{"compound": "Ga5AlSb4As2", "space_group": "P3m1", "method": "hybrid DFT (HSE06)", "calculated band gap [eV]": 0.0}
{"compound": "BaNb2O6", "space_group": "Pbam", "method": "hybrid DFT (HSE06)", "calculated band gap [eV]": 4.1, "observed": "BaNb2O6 (C2221): band gap = 3.77 eV (powder, diffuse reflectance)"}
{"compound": "SrB2PtO6", "space_group": "R-3", "method": "revPBE0", "calculated band gap [eV]": 4.8}
{"compound": "BiIn2Ni4Ti4Sb", "space_group": "I-4", "system": "-0.5% biaxial strain parallel to (001)", "method": "hybrid DFT (HSE06)", "calculated band gap [eV]": 0.6}
{"compound": "CdZn3Ge2O8", "space_group": "R-3m", "method": "hybrid DFT (HSE06)", "calculated band gap [eV]": 3.0}
{"compound": "CdFrCl3", "space_group": "Pm-3m", "method": "hybrid DFT (HSE06)", "calculated band gap [eV]": 3.1}
{"compound": "HgLi2SiSe2Te2", "space_group": "Fmm2", "system": "shear strain of +3.6% between the [010] and [100] directions", "method": "DSH+SOC", "calculated band gap [eV]": 1.6}
{"compound": "Sn4SiGe3", "space_group": "Cm", "system": "+0.5% uniaxial strain along [001]", "method": "r2SCANh", "calculated band gap [eV]": 0.2}
{"compound": "Sn3Hf2S4Se6", "space_group": "P3m1", "method": "r2SCAN+D3(BJ)", "calculated band gap [eV]": 0.7}
{"compound": "GaNaGeBrCl5", "space_group": "P1", "method": "hybrid DFT (HSE06)", "calculated band gap [eV]": 3.4}
{"compound": "La2RuC", "space_group": "Immm", "method": "hybrid DFT (HSE06)", "calculated band gap [eV]": 0.0}
{"compound": "ScInN2", "space_group": "Amm2", "method": "PBE0", "calculated band gap [eV]": 2.5}
{"compound": "AuInTe4", "space_group": "C2/m", "system": "-1.5% biaxial strain in the (001) plane", "method": "hybrid DFT (HSE06)", "calculated band gap [eV]": 0.0}
{"compound": "GaRhRuTa", "space_group": "F-43m", "system": "constrained to the ZrRuRhGa lattice", "method": "DFT (PBEsol)", "calculated band gap [eV]": 0.0}
{"compound": "ordered ZrAsTe0.5Se0.5", "space_group": "Imm2", "method": "rev-vdW-DF2", "calculated band gap [eV]": 0.0}
{"compound": "ordered CaHf0.5Zr0.5Sb0.5P1.5", "space_group": "Pm", "system": "+0.5% biaxial strain parallel to (001)", "method": "DFT (PBEsol)", "calculated band gap [eV]": 0.0}